AlCu [P6/mmm, no. 191], [11̄00] axis strained uniaxially by -2.4% by LDA -> atomic volume 14.3 Å³/atom [experimental value: unstrained AlCu (C2/m): volume = 14.03 Å³/atom (diffraction)]
Cd₂HgBeS₄ [Pmm2, no. 25] by HSE06 -> atomic volume 22.3 Å³/atom
KNaAg₂Se₂ [P3̄m1, no. 164] by PBEsol -> atomic volume 24.0 Å³/atom
AuCu5 [P4/mmm] by SG4 -> atomic volume 12.4 Å³/atom